Q: What does r2SCAN give for a (10-11) film of Au3 Ba4 (approximately 9 Å thick, with Sr on the outermost Ba sites)?
A: The density of states within about 0.2 eV of the Fermi level is 0.992 states/eV per atom.

Q: What does r2SCAN give for a (010)-oriented Co2 Ni1 Pd6 surface [Fmmm, orthorhombic] (d<sub>slab</sub> = 11.1 Å)?
A: The density of states within about 0.2 eV of the Fermi level is 0.776 states/eV per atom, the spin polarisation near the Fermi level is -50.81 % and the largest spin moment on one atom is 2.274 μB.

Task: estimate the HSE06 result for a Pd-for-Bi substitution in monoclinic Ba<sub>2</sub>BiTaO<sub>6</sub> (site fraction 1/4).
Answer: calculated widest gap near the Fermi level 1.692 eV and calculated gap between filled and empty levels 0.000 eV
As measured, Ba2BiTaO6 (R-3) has a band gap of 3.2 eV (film, 40 nm, optical absorption).

Q: What does vdW-DF3-opt2 give for an Ag-for-Cu substitution in stannite Cu<sub>2</sub>CdGeSe<sub>4</sub> (site fraction 1/8) (remark: doubtful: it includes the strain energy of another functional's geometry)?
A: The substitution energy is 0.3 eV.

Q: What does HSE06 give for a (100)-oriented Ni3 V1 surface [Pmmn, orthorhombic] (d<sub>slab</sub> = 8.1 Å)?
A: The work function is 4.8 eV.

Q: What does LDA give for Ge1 Pd3 Si2 Y3 [P-62m, hexagonal] (remark: doubtful: it includes the strain energy of another functional's geometry)?
A: The formation energy is -1.0 eV/atom.

Task: estimate the HISS result for a neutral Ti-on-Sc antisite in ScTiPd2 [P4/mmm] (32-atom cell).
Answer: density of states within about 0.4 eV of the Fermi level 0.644 states/eV per atom

Q: What does PBEsol give for Pb4 S2 Se1 Te1 [C2/m, monoclinic]?
A: The formation energy is -0.5 eV/atom.

Q: What does r²SCAN+rVV10 give for a Cu-for-Pd substitution (4-fold site) in Pd3 Te4 [I4<sub>1</sub>/amd, tetragonal] (site fraction 1/12)?
A: The density of states within about 0.4 eV of the Fermi level is 0.530 states/eV per atom.

Q: What does SOGGA give for a (100)-oriented O4 Ti1 W1 surface [P2<sub>1</sub>2<sub>1</sub>2, orthorhombic] (d<sub>slab</sub> = 7.0 Å)?
A: The work function is 5.1 eV.

Q: What does MACE-MPA-0 (machine-learned potential) give for Al1 Ca2 Sn3 Zn4 [C222, orthorhombic]?
A: The bulk modulus is 47 GPa.

Task: estimate the HSE06 result for Mg substituting for Nb in A15 Nb3Al [Pm-3n] (1 in 24).
Answer: substitution energy 0.1 eV